Computed values

* BaSi(100) [Cmcm], 7.6 Å thick film: GGA-PBE average nearest-neighbour interatomic distance 2.922 Å, distance between the top and bottom atomic planes of the slab 4.889 Å, separation of the closest pair of atoms 2.441 Å
* 15R-ZnS(11$\bar{2}$0) [R3m], 3.8 Å thick film: GGA-PBE average nearest-neighbour interatomic distance 2.264 Å, distance between the top and bottom atomic planes of the slab 2.234 Å, separation of the closest pair of atoms 2.263 Å
* rhombohedral GeSe(11$\bar{2}$0), 3.9 Å thick film: GGA-PBEsol ionization potential (IP) 4.99 eV; vs lab value: GeSe (orthorhombic (GeS-type, Pnma)): ionisation energy = 5.47 eV (photoemission)
* Nb3VO8 [Immm]: r²SCAN calculated energy gap 0.00 eV
* InAlGaScO$_6$ [R3]: PBE0+D3(BJ) calculated widest DOS gap near the Fermi level E$_F$ 5.812 eV, calculated occupied-unoccupied gap 5.812 eV
* rutile VO$_2$(001) [P4$_2$/mnm], 7.1 Å thick film: r²SCAN work function Φ 5.22 eV; vs lab value: VO2 (P21/c): work function = 4.81 eV
* Zn$_2$Be$_2$Se$_3$Te [Pmm2]: GGA-PBE Debye characteristic temperature from elastic data 315.2 K
* rocksalt NaBr(001) [Fm$\bar{3}$m], 9.1 Å thick film: r²SCAN calculated direct band gap 5.015 eV; vs lab value: bulk NaBr (Fm-3m): band gap = 7.1 eV